Simulation summary

crystal & space group & system & lab value & theory & result \\
\hline
Ba2NbRuO6 & Fm-3m & La substituting for Ba, 1 in 8 & - & DFT-PBE & lattice constant a 8.133 Å; mean distance from the doped site to its 12 nearest neighbours 2.792 Å; change in volume per atom -0.454 % \\
L10 NiPt & - & - & - & DFT-PBE & lattice constant a 2.715 Å; lattice constant c 3.633 Å; density 15.74 g/cm³; mean distance to the nearest neighbour 2.643 Å; shortest distance between two atoms 2.643 Å \\
zeta-Nb$_2$O$_5$ & - & - & a = 12.73 Å (crystal structure determination, on the paper's own axes) & DFT-PBE & lattice constant a 12.88 Å; lattice constant b 4.941 Å; lattice constant c 5.636 Å \\
MgO & Fm-3m & - & a = 4.213 Å (face-centred cubic) & DFT-PBEsol & lattice constant a 4.214 Å \\
rhombohedral Cd$_3$SSe$_2$ & R3 & - & - & DFT-r2SCAN & lattice constant a 7.418 Å; lattice constant c 20.95 Å; density 5.263 g/cm³; mean distance to the nearest neighbour 2.593 Å; mean distance from Cd to its 4 nearest neighbours 2.622 Å \\
Mo & - & Pb at a substitutional site, 1 in 32 & - & DFT-PBE & lattice constant a 3.176 Å; mean distance from the doped site to its 8 nearest neighbours 2.847 Å; change in volume per atom 1.375 % \\
tetragonal Ni$_3$Cu$_3$Al$_2$ & P$\bar{4}$m2 & Pd incorporated on the Ni sublattice (site 2 of 3), 1 in 12 & - & DFT-PBEsol & lattice constant a 3.665 Å; lattice constant c 6.866 Å; mean distance from the doped site to its 12 nearest neighbours 2.568 Å; change in volume per atom 1.373 % \\
orthorhombic Al$_3$As$_2$Sb & Imm2 & - & - & DFT-PBEsol & lattice constant a 4.128 Å; lattice constant b 12.39 Å; lattice constant c 5.837 Å \\
beta-MoGe$_2$ & I4/mmm & - & a = 3.313, c = 8.195 Å (β, X-ray diffraction), density 8.91 g/cm³ (β, MoSi2 type, calculated from X-ray cell) & DFT-PBE & lattice constant a 3.334 Å; lattice constant c 8.285 Å; density 8.699 g/cm³; mean distance to the nearest neighbour 2.692 Å; shortest distance between two atoms 2.682 Å \\
Cd4ZnS3Se2 & R3m & Al substituting for Cd (site 2 of 4), 25% Al & - & DFT-PBEsol & lattice constant a 4.125 Å; lattice constant c 49.28 Å; mean distance from the doped site to its 4 nearest neighbours 2.401 Å; change in volume per atom -3.079 % \\
monoclinic Y$_2$BNBr$_2$ & Cm & - & - & PBE+D3(BJ) & lattice constant a 6.945 Å; lattice constant b 3.762 Å; lattice constant c 9.920 Å; density 4.661 g/cm³; mean distance to the nearest neighbour 2.191 Å; β of the conventional cell 94.83 ° \\
monoclinic In$_4$Ga$_4$S$_3$Se$_5$ & Pm & - & - & PBE+D3(BJ) & lattice constant a 6.647 Å; lattice constant b 3.834 Å; lattice constant c 16.21 Å \\
WS$_2$ & - & vanadium incorporated on the W sublattice in a sheet, 1 in 12 & - & DFT-PBE & lattice constant a 3.188 Å; height between the outermost atoms 3.140 Å; mean distance from the doped site to its 6 nearest neighbours 2.370 Å; change in area per atom 0.078 % \\
spinel MnTi$_2$O$_4$ & - & - & a = 8.6 Å (spinel, powder), density 4.48 g/cm³ (spinel, X-ray density) & DFT-PBEsol & lattice constant a 8.465 Å; density 4.701 g/cm³; mean distance to the nearest neighbour 1.993 Å; mean distance from Mn to its 4 nearest neighbours 1.975 Å \\
cubic LiPt$_2$ & Fd$\bar{3}$m & Bi incorporated on the Li sublattice, 12.5% Bi & - & DFT-r2SCAN & lattice constant a 7.431 Å; mean distance from the doped site to its 16 nearest neighbours 3.173 Å; change in volume per atom 2.085 % \\
1T-PtSe2 & P-3m1 & In substituting for Pt, under +2.4% of biaxial strain in the (0001) plane, 1 in 9 & - & PBE+D3(BJ) & lattice constant a 3.862 Å; lattice constant c 4.798 Å; mean distance from the doped site to its 6 nearest neighbours 2.710 Å; change in volume per atom 2.633 % \\
beta-tin Si & - & - & Si (diamond cubic, Fd-3m): density 2.34 g/cm³ (293 K) & DFT-PBEsol & lattice constant a 4.811 Å; lattice constant c 2.594 Å; density 3.107 g/cm³; mean distance to the nearest neighbour 2.491 Å; mean distance from Si to its 6 nearest neighbours 2.526 Å \\
orthorhombic MgGeP$_2$ & Pna2$_1$ & - & MgGeP2 (sphalerite, F-43m): density 2.92 g/cm³ (298 K, X-ray) & DFT-r2SCAN & lattice constant a 6.743 Å; lattice constant b 8.110 Å; lattice constant c 6.477 Å; density 2.979 g/cm³; mean distance to the nearest neighbour 2.372 Å; shortest distance between two atoms 2.315 Å \\
trigonal HgTiN$_2$ & P3m1 & O incorporated on the N sublattice (4-fold site), 1 in 18 & - & DFT-PBE & lattice constant a 3.433 Å; lattice constant c 5.806 Å; mean distance from the doped site to its 4 nearest neighbours 2.239 Å; change in volume per atom 0.790 % \\
Lu4Sb3P & Pm-3m & Ca substituting for Lu (next to 6 Sb), 1 in 16 & - & DFT-PBEsol & lattice constant a 5.896 Å; mean distance from the doped site to its 6 nearest neighbours 2.985 Å; change in volume per atom 0.955 % \\
anatase TiO2 & I41/amd & - & a = 3.793, c = 9.512 Å (anatase) & DFT-r2SCAN & lattice constant a 3.786 Å; lattice constant c 9.591 Å \\
cubic VCoSi & F$\bar{4}$3m & Fe incorporated on the Co sublattice, 1 in 16 & - & DFT-PBE & lattice constant a 5.421 Å; mean distance from the doped site to its 8 nearest neighbours 2.338 Å; change in volume per atom 0.107 % \\
trigonal Al$_6$As$_2$PSb$_3$ & P31m & Zn incorporated on the Al sublattice (next to 1 As and 3 Sb), 1 in 18 & - & DFT-PBEsol & lattice constant a 7.143 Å; lattice constant c 6.886 Å; mean distance from the doped site to its 4 nearest neighbours 2.535 Å; change in volume per atom -0.682 % \\
chalcopyrite AgAlS$_2$ & I$\bar{4}$2d & - & a = 5.707, c = 10.28 Å (chalcopyrite, 298 K) & DFT-PBE & lattice constant a 5.739 Å; lattice constant c 10.50 Å \\
rhombohedral LaTi$_2$BiO$_6$ & R32 & N incorporated on the O sublattice (3-fold site), 1 in 18 & - & DFT-r2SCAN & lattice constant a 5.686 Å; lattice constant c 13.21 Å; mean distance from the doped site to its 2 nearest neighbours 1.950 Å; change in volume per atom 0.100 % \\
2H-SiC & - & - & a = 3.079, c = 5.053 Å (2H wurtzite, single crystal, X-ray diffraction) & DFT-PBEsol & lattice constant a 3.076 Å; lattice constant c 5.048 Å \\
orthorhombic Si$_2$N$_2$O & Cmc2$_1$ & Ge incorporated on the Si sublattice, 1 in 12 & - & DFT-r2SCAN & lattice constant a 8.927 Å; lattice constant b 5.522 Å; lattice constant c 4.878 Å; mean distance from the doped site to its 4 nearest neighbours 1.799 Å; change in volume per atom 1.267 % \\
trigonal YScInN$_3$ & P3m1 & Hf incorporated on the Y sublattice, 1 in 4 & - & DFT-PBEsol & lattice constant a 3.293 Å; lattice constant c 7.934 Å; mean distance from the doped site to its 6 nearest neighbours 2.250 Å; change in volume per atom -1.916 % \\
NbMoS2Se2 & P-6m2 & - & - & PBE+D3(BJ) & lattice constant a 3.278 Å; lattice constant c 12.36 Å \\
rhombohedral SrSnO$_3$ & R$\bar{3}$ & - & - & DFT-r2SCAN & lattice constant a 5.621 Å; lattice constant c 16.22 Å \\
HfZrC2 & R-3m & - & - & DFT-r2SCAN & lattice constant a 3.307 Å; lattice constant c 16.19 Å \\
HfZrTi2O8 & I-4m2 & - & - & DFT-PBE & lattice constant a 6.829 Å; lattice constant c 6.417 Å \\